First-principles data

[r2SCAN meta-GGA] Pd₂Mg₄La [Cmmm]: volume = 21.9 Å³/atom
[r²SCAN+rVV10] Rb2LiInBi2 [Ibam]: volume = 35.5 Å³/atom
[r2SCAN meta-GGA] KOH·H₂O [P2₁/c]: volume = 10.2 Å³/atom
[r²SCAN+rVV10] Ba3Cu2Sb4 [C2/m]: volume = 32.4 Å³/atom
[r²SCAN+U] VNpRbO₆ [C2]: volume = 18.8 Å³/atom
[r²SCAN+U] PuCs₃Br₆ [P2₁/c]: volume = 45.5 Å³/atom
[r2SCAN meta-GGA] hexagonal Mn5Si3 [P63/mcm]: volume = 12.7 Å³/atom; vs observed: volume 12.38 Å³/atom (diffraction)
[r2SCAN meta-GGA] Ra3YbNb2O9 [P-3m1]: volume = 15.1 Å³/atom
[r2SCAN meta-GGA] MgTaPt2 [Pmm2]: volume = 16.1 Å³/atom
[r2SCAN meta-GGA] IrRh₆Sc [Fm3̄m]: volume = 14.2 Å³/atom
[r²SCAN+rVV10] Ba3Au4Sb4 [C2/m]: volume = 28.9 Å³/atom
[r2SCAN meta-GGA] MnFe2 [Immm]: volume = 12.5 Å³/atom
[r2SCAN meta-GGA] MgCr2B6 [Immm]: volume = 8.9 Å³/atom
[r²SCAN+U] Li2FeF5 [C2/c]: volume = 10.4 Å³/atom
[r2SCAN meta-GGA] SnFr₂O₃ [Cmcm]: volume = 22.6 Å³/atom
[r2SCAN meta-GGA] Zn₁₁NiHf [C2/m]: volume = 14.1 Å³/atom
[r2SCAN meta-GGA] Ag₄Pt₇ [Cm]: volume = 15.9 Å³/atom
[r²SCAN+rVV10] K₂GeSe₃ [C2/m]: volume = 31.0 Å³/atom
[r2SCAN meta-GGA] BiEu₃O₇ [P1̄]: volume = 14.5 Å³/atom
[r2SCAN meta-GGA] NbYbLa₂O₆ [P2₁/c]: volume = 14.2 Å³/atom
[r2SCAN meta-GGA] Ni₈FeGe₂ [Immm]: volume = 11.5 Å³/atom
[r2SCAN meta-GGA] PdIrMg₄Ge₂ [P6̄m2]: volume = 17.5 Å³/atom
[r2SCAN meta-GGA] PdAmH₃ [Pm3̄m]: volume = 10.8 Å³/atom
[r2SCAN meta-GGA] MnCu4Ga [Cmmm]: volume = 12.4 Å³/atom
[r2SCAN meta-GGA] Pt₃Ni₄Fe [Immm]: volume = 12.7 Å³/atom
[r2SCAN meta-GGA] Pd₉V₂Sb [P4/mmm]: volume = 15.2 Å³/atom
[r²SCAN+rVV10] Tl2HfO3 [P21/m]: volume = 17.6 Å³/atom
[r²SCAN+rVV10] C5H3CuN5O2 [C2/c]: volume = 10.9 Å³/atom; vs observed: volume 11.64 Å³/atom (293 K, diffraction)
[r²SCAN+U] tetragonal CoNa₂P₂O₇: volume = 12.8 Å³/atom
[r2SCAN meta-GGA] Rh₁₂SrB₆ [R3̄m]: volume = 12.7 Å³/atom
[r²SCAN+rVV10] CuSr₂SbP [Cmc2₁]: volume = 27.2 Å³/atom
[r2SCAN meta-GGA] Au₂Rb₄O [I4/mmm]: volume = 37.0 Å³/atom